Simulation summary

PBE predicts that WN2 (P63/mmc, #194) (+2.4% [0001] uniaxial strain, lateral dimensions fixed) has a computed energy band gap of 1.0 eV.
LDA predicts that a two-dimensional (2D) nanosheet of GeSSe (in-plane εxx = εyy = +2%) (remark: doubtful: the gap is so narrow that the bands may be crossed or inverted) has a computed energy band gap of 0.1 eV.
LDA gives a two-dimensional (2D) nanosheet of CoTiO2Br2 (in-plane uniaxial ε = +2%, ⊥ shortest lattice translation) a computed energy band gap of 0.0 eV.
SCAN gives ZrTaVSi6 (P2) a computed energy band gap of 0.0 eV.
r2SCAN predicts that ZrO2 (P42/nmc) (-1.2% biaxial strain in the (001) plane) has a computed energy band gap of 4.7 eV. As measured, unstrained ZrO2 (tetragonal, P42/nmc) has a band gap of 5.8 eV.
PBE0 gives In6As5Sb (P3m1, #156) (-1.5% (11-20) biaxial strain) (remark: doubtful: the step to a band edge, which was taken from another method's bands, may not hold here) a computed energy band gap of 0.4 eV.
GW (G₀W₀@PBE) gives In2SeS (Pmn21, #31) (+1.6% (001) biaxial strain) a computed energy band gap of 2.1 eV.
HSE06 predicts that O3-NaCoO2 (+2% [1-100] uniaxial strain) has a computed energy band gap of 3.9 eV.
HSEsol gives La2GaInO6 (R-3) a computed energy band gap of 4.6 eV.
HSEsol gives W2SeTe3 (P3m1, #156) (under biaxial strain of +3.6% in the (0001) plane, other dimensions fixed) a computed energy band gap of 0.6 eV.
GW (G₀W₀@PBE) predicts that cubic LaAlO3 (Pm-3m, #221) has a computed energy band gap of 4.6 eV. When LaAlO3 (perovskite, R-3c) is measured, the band gap is 5.6 eV.
HSE06@PBE gives WSSe (P-6m2, #187) (under biaxial strain of -2.4% in the (0001) plane, other dimensions fixed) a computed energy band gap of 1.0 eV. In the lab, WSSe (P3m1) shows an optical gap of 1.89 eV (film, 1 layer, 4 K, reflectance contrast and photoluminescence).
PBE0@PBE predicts that Ge3N4 (I-43d, #220) has a computed energy band gap of 3.7 eV.
r2SCAN gives VWC2 (Pmm2) a computed energy band gap of 0.0 eV.
GW (G₀W₀@PBE) predicts that SnGeSe2 (Pmc21, #26) (+2% [100] uniaxial strain) has a computed energy band gap of 0.9 eV.
GW (G₀W₀@LDA) gives 2H-WSe2 (-0.5% (0001) biaxial strain) (remark: doubtful) a computed energy band gap of 1.0 eV. As measured, unstrained WSe2 (layer-type, P63/mmc) has a band gap of 1.2 eV.
HSE06 predicts that PbTiO2Se (P4/mmm, #123) (at the lattice parameters of PbTiO2S) has a computed energy band gap of 0.3 eV.
GW (G₀W₀@LDA) predicts that AlTaO4 (Cmmm, #65) has a computed energy band gap of 3.7 eV.
rVV10 gives Ga3AlO6 (Cm, #8) (external pressure of 12 GPa) a computed energy band gap of 3.2 eV. In experiments on Al0.5Ga1.5O3 (alloy, monoclinic beta, C2/m), the band gap is 5.15 eV (film, XPS energy loss onset).
HSE03 predicts that WSTe (P-3m1, #164) has a computed energy band gap of 0.5 eV.
PBE predicts that Ga2AlAsSb2 (Imm2, #44) (-1% (001) biaxial strain) (remark: doubtful: the gap is so narrow that the bands may be crossed or inverted) has a computed energy band gap of 0.1 eV.
B3LYP gives ScAlN2 (P4/mmm, #123) (-2% [100] uniaxial strain) a computed energy band gap of 2.2 eV.
rSCAN gives Al3NPAs (P3m1) (-0.8% biaxial strain in the (0001) plane) a computed energy band gap of 0.0 eV.
PBEsol predicts that GaAl2Sb3 (P3m1, #156) (+2.4% [0001] uniaxial strain) has a computed energy band gap of 0.2 eV.
PBEsol gives a two-dimensional (2D) nanosheet of W2S3Se a computed energy band gap of 1.9 eV.
HSE06@PBE gives InGaAl2O6 (Cm, #8) a computed energy band gap of 4.4 eV.
mBJ predicts that CdZnTe2 (P3m1, #156) has a computed energy band gap of 1.8 eV.
LDA predicts that SrNbO2Se (P4/mmm, #123) (at the lattice parameters of SrNbO2S) has a computed energy band gap of 0.0 eV.
HSE06 predicts that cinnabar (HgS) (P3221, #154) (-1% (0001) biaxial strain) has a computed energy band gap of 1.9 eV. In experiments on unstrained HgS (red HgS, P3121), the band gap is 2.1 eV.
PBE predicts that MgZn3Se4 (P3m1, #156) (+3% (0001) biaxial strain) has a computed energy band gap of 1.1 eV.
LDA predicts that Nb2O5 (I4/mmm, #139) has a computed energy band gap of 1.0 eV. In experiments on Nb2O5 (phase not stated), the band gap is 3.4 eV (approximate).
HSE06@PBE predicts that demicheleite-(Cl) (BiSCl) has a computed energy band gap of 2.4 eV. As measured, it has a band gap of 1.89 eV (SbSI type).